compound, symmetry, case, method, remark, result, measured
VHfS₄, "P2₁/m, #11", -, WC, -, net magnetic moment μ 0.17 μ_B/atom, -
KH2PO3Te, Cm, -, DFT (LDA), -, ΔEf -1.59 eV per atom, -
BaAlSiH, P3m1, -, rSCAN, -, computed min. direct gap 1.358 eV, -
SnTiSe₄, "P2/m, #10", -, DFT (LDA), doubtful: it includes the strain energy of another functional's geometry, ΔEf -0.67 eV per atom, -
CuSO₄, "F-43m, #216", pressure: 1.5 GPa, DFT-PBEsol, -, mean atomic volume 19.5 A^3/atom, CuSO4 (Pnma) at ambient pressure: volume = 11.36 Å³/atom (diffraction)
BaH₂, "Pnma, #62", -, DFT-PBE, -, density 4.173 g/cc; ⟨dNN⟩ 2.664 angstrom; lattice parameter a 6.814 angstrom; b-axis length 4.154 angstrom; c 7.837 angstrom; average distance from the H site to its first coordination shell 2.724 angstrom, "density = 4.21 g/cm³ (C29), a = 6.782, b = 4.16, c = 7.843 Å (orthorhombic cotunnite-type, 298 K, Pnma setting, neutron powder diffraction, on the paper's own axes)"
CrLiS₂, "C2/m, #12", -, DFT-PBEsol, -, density 3.426 g/cc; ⟨dNN⟩ 2.417 angstrom; lattice parameter a 5.818 angstrom; b-axis length 3.441 angstrom; c 5.959 angstrom; interaxial angle β in the conventional cell 90.49 °, "CrLiS2 (ordered NiAs type, P-3m1): density = 3.26 g/cm³ (X-ray density, X-ray diffraction)"
AlInN₂, "P3m1, #156", +1.5% (0001) biaxial strain, DFT-PBE, -, mean atomic volume 13.5 A^3/atom, -
ZnMg₅Te₆, "P31m, #157", in the unit cell of ZnCd₅Te₆, DFT-PBEsol, -, directional harmonic mean hole mass ⟨1/mh*⟩⁻¹ 0.395 mₑ, -
ScLa₃O₆, "P3m1, #156", -, DFT-PBE, doubtful, directional harmonic mean hole mass ⟨1/mh*⟩⁻¹ 3.970 mₑ, -
Zn₂CdS₃, "P3m1, #156", in the unit cell of MgZn₂S₃, HSE06@PBE, -, computed min. direct gap 2.688 eV, -
CuThKS₃, "Cmcm, #63", -, r2SCAN+D4+SOC, -, computed band-gap energy 2.24 eV, band gap = 2.95 eV (optical measurement)